compound & symmetry & system & functional & remark & result & expt. \\
\hline
AuAgLi2 & Fm-3m & on the lattice of AuAgZn2 & PET-OMAD-S (machine-learned potential) & - & shear modulus (Hill average) 12.64 GPa; Young's modulus (Hill average) 34.92 GPa; elastic constant C11 50.28 GPa; elastic constant C12 48.41 GPa; elastic constant C44 37.77 GPa; Poisson's ratio (Hill average) 0.381 & - \\
tetragonal WMoSr$_{2}$O$_{8}$ & I$\bar{4}$ & - & PET-OMAD-S (machine-learned potential) & - & shear modulus (Hill average) 31.63 GPa; Young's modulus (Hill average) 82.39 GPa; highest zone-centre vibration of the computed cell 905.8 cm⁻¹; energy of mixing from SrMoO4 and SrWO4 in the I41/a structure 0.019 meV/atom; Poisson's ratio (Hill average) 0.302; longitudinal speed of sound in a polycrystal 4.463 km/s & - \\
cubic ReSTe & F$\bar{4}$3m & - & PET-OMAD-S (machine-learned potential) & - & shear modulus (Hill average) 39.17 GPa; Young's modulus (Hill average) 102.1 GPa; elastic constant C11 126.1 GPa; elastic constant C12 66.67 GPa; elastic constant C44 47.11 GPa; Poisson's ratio (Hill average) 0.303 & - \\
NbMoCSi & P3m1 & - & MACE-MPA-0 (machine-learned potential) & - & shear modulus (Hill average) 66.50 GPa; Young's modulus (Hill average) 180.6 GPa; elastic constant C11 300.1 GPa; elastic constant C12 162.8 GPa; elastic constant C13 180.8 GPa; elastic constant C33 261.0 GPa & - \\
zinc blende CdTe & F$\bar{4}$3m & - & PBEsol & - & shear modulus (Hill average) 14.10 GPa; Young's modulus (Hill average) 38.02 GPa; elastic constant C11 53.13 GPa; elastic constant C12 35.98 GPa; elastic constant C44 19.68 GPa; Poisson's ratio (Hill average) 0.348 & shear modulus = 14.2 GPa, Young's modulus = 36.5 GPa, C11 = 53.5 GPa (300 K), C12 = 38.3 GPa (cubic, single crystal, 77 K, ultrasonic or resonance frequency), C44 = 20.4 GPa (cubic), Poisson's ratio = 0.41 (zincblende) \\
α-GeTe & R3m & at 3 GPa & PBEsol & - & shear modulus (Hill average) 43.58 GPa; Young's modulus (Hill average) 105.5 GPa; elastic constant C11 129.6 GPa; elastic constant C12 24.54 GPa; elastic constant C13 40.35 GPa; elastic constant C33 82.93 GPa & GeTe (R3m) at ambient pressure: shear modulus = 23.4 GPa (ultrasonic pulse-echo time of flight); GeTe (rhombohedral, R3m) at ambient pressure: Young's modulus = 58.5 GPa (ceramic, 300 K, derived from ultrasonic sound velocities) \\
Cu3Au-type SnPt$_{3}$ & - & at 9 GPa & PET-OMAD-S (machine-learned potential) & - & shear modulus (Hill average) 76.74 GPa; Young's modulus (Hill average) 209.0 GPa; elastic constant C11 330.2 GPa; elastic constant C12 213.1 GPa; elastic constant C44 91.95 GPa; Poisson's ratio (Hill average) 0.362 & - \\
cubic Li$_{8}$SeS$_{3}$ & Pm$\bar{3}$m & - & PET-OMAD-S (machine-learned potential) & - & shear modulus (Hill average) 29.67 GPa; Young's modulus (Hill average) 70.85 GPa; highest zone-centre vibration of the computed cell 495.2 cm⁻¹; energy of mixing from Li2S and Li2Se in the Fm-3m structure 4.686 meV/atom; Poisson's ratio (Hill average) 0.194; longitudinal speed of sound in a polycrystal 6.189 km/s & - \\
antifluorite Rb$_{2}$Se & - & -0.75% biaxial strain in the (001) plane & PBEsol & - & shear modulus (Hill average) 7.07 GPa; Young's modulus (Hill average) 18.52 GPa; energy relative to the unstrained cell 0.538 meV/atom; mean in-plane stress, positive in tension -0.217 GPa; Poisson's ratio (Hill average) 0.310 & - \\
rutile GeO$_{2}$ & P4$_{2}$/mnm & - & PBEsol & - & shear modulus (Hill average) 133.4 GPa; Young's modulus (Hill average) 335.5 GPa; elastic constant C11 295.9 GPa; elastic constant C12 172.1 GPa; elastic constant C13 166.9 GPa & shear modulus = 150.8 GPa (rutile structure, 298 K, isotropic average), Young's modulus = 378 GPa (tetragonal, isotropic average), C11 = 337.2 GPa (rutile structure, 298 K), C12 = 188.2 GPa (single crystal, ultrasonics), C13 = 187.4 GPa (rutile structure, 298 K) \\
KF & Fm-3m & - & PBE & - & shear modulus (Hill average) 16.95 GPa; Young's modulus (Hill average) 42.79 GPa; elastic constant C11 61.51 GPa; elastic constant C12 14.25 GPa; elastic constant C44 13.54 GPa; highest zone-centre vibration of the computed cell 195.5 cm⁻¹ & shear modulus = 17 GPa (rocksalt), Young's modulus = 41 GPa, C11 = 65.6 GPa (NaCl structure, single crystal, 298 K, adiabatic, ultrasonic), C12 = 14.6 GPa (NaCl structure, single crystal, 298 K, adiabatic, ultrasonic), C44 = 12.32 GPa (single crystal, 300 K) \\
hexagonal La2O3 & P-3m1 & - & PET-OMAD-S (machine-learned potential) & doubtful: it relaxed to a cell whose proportions differ from the given one's by over 8% & shear modulus (Hill average) 94.07 GPa; Young's modulus (Hill average) 233.0 GPa; elastic constant C11 346.2 GPa; elastic constant C12 68.61 GPa; elastic constant C13 92.08 GPa; elastic constant C33 184.7 GPa & - \\
Cu3Au-type SnPd$_{3}$ & - & - & PBEsol & - & shear modulus (Hill average) 67.74 GPa; Young's modulus (Hill average) 180.5 GPa; elastic constant C11 246.8 GPa; elastic constant C12 146.0 GPa; elastic constant C44 82.57 GPa; Poisson's ratio (Hill average) 0.333 & - \\
rhombohedral AlBP$_{2}$ & R3m & -0.8% uniaxial strain along [0001] & PBEsol & - & shear modulus (Hill average) 71.89 GPa; Young's modulus (Hill average) 177.3 GPa; elastic constant C11 198.1 GPa; elastic constant C12 49.43 GPa; elastic constant C13 56.91 GPa & - \\
tetragonal Ru$_{3}$WTi$_{2}$ & P4/mmm & - & PET-OMat-S (machine-learned potential) & - & shear modulus (Hill average) 107.2 GPa; Young's modulus (Hill average) 279.4 GPa; elastic constant C11 401.3 GPa; elastic constant C12 137.8 GPa; elastic constant C13 171.5 GPa; elastic constant C33 355.9 GPa & - \\
tetragonal HgNa$_{2}$O$_{2}$ & I4/mmm & - & PBEsol & - & shear modulus (Hill average) 23.66 GPa; Young's modulus (Hill average) 60.79 GPa; elastic constant C11 75.57 GPa; elastic constant C12 18.77 GPa; elastic constant C13 23.16 GPa & - \\
trigonal Mo$_{2}$Nb & P$\bar{3}$m1 & - & PET-MAD-S 1.6 (machine-learned potential) & - & shear modulus (Hill average) 75.57 GPa; Young's modulus (Hill average) 196.5 GPa; elastic constant C11 260.0 GPa; elastic constant C12 108.8 GPa; elastic constant C13 122.8 GPa; elastic constant C33 246.5 GPa & - \\
rhombohedral ZnSiN$_{2}$ & R$\bar{3}$m & -1.5% uniaxial strain along [1-100] & PBEsol & - & shear modulus (Hill average) 130.3 GPa; Young's modulus (Hill average) 335.4 GPa; energy relative to the unstrained cell 3.221 meV/atom; uniaxial stress, positive in tension -7.524 GPa; Poisson's ratio (Hill average) 0.287 & - \\
hexagonal NbB$_{2}$ & - & - & PET-OMAD-S (machine-learned potential) & - & shear modulus (Hill average) 184.1 GPa; Young's modulus (Hill average) 444.4 GPa; elastic constant C11 523.2 GPa; elastic constant C12 99.28 GPa; elastic constant C13 175.4 GPa; elastic constant C33 344.5 GPa & Young's modulus = 630 GPa \\
hexagonal LaI$_{3}$ & P6$_{3}$/m & - & PBEsol & - & shear modulus (Hill average) 13.01 GPa; Young's modulus (Hill average) 33.25 GPa; elastic constant C11 35.09 GPa; elastic constant C12 12.64 GPa; elastic constant C13 24.28 GPa & - \\
SnSi3O8 & Immm & - & PET-OMAD-S (machine-learned potential) & - & shear modulus (Hill average) 148.6 GPa; Young's modulus (Hill average) 372.6 GPa; highest zone-centre vibration of the computed cell 907.5 cm⁻¹; Poisson's ratio (Hill average) 0.254; longitudinal speed of sound in a polycrystal 9.371 km/s; transverse speed of sound in a polycrystal 5.383 km/s & - \\
tetragonal PbCaTe$_{2}$ & P4/mmm & - & PBEsol & - & shear modulus (Hill average) 23.59 GPa; Young's modulus (Hill average) 59.74 GPa; highest zone-centre vibration of the computed cell 155.6 cm⁻¹; Poisson's ratio (Hill average) 0.266; longitudinal speed of sound in a polycrystal 3.402 km/s; transverse speed of sound in a polycrystal 1.921 km/s & - \\
cubic PtZrSi & F$\bar{4}$3m & - & LDA & - & shear modulus (Hill average) 68.91 GPa; Young's modulus (Hill average) 182.8 GPa; elastic constant C11 248.8 GPa; elastic constant C12 138.9 GPa; elastic constant C44 80.18 GPa & - \\
tetragonal Al$_{2}$AsP & P$\bar{4}$m2 & - & PET-OMAD-S (machine-learned potential) & - & shear modulus (Hill average) 38.58 GPa; Young's modulus (Hill average) 98.98 GPa; highest zone-centre vibration of the computed cell 408.8 cm⁻¹; energy of mixing from AlAs and AlP in the F-43m structure 5.138 meV/atom; Poisson's ratio (Hill average) 0.283; longitudinal speed of sound in a polycrystal 6.443 km/s & - \\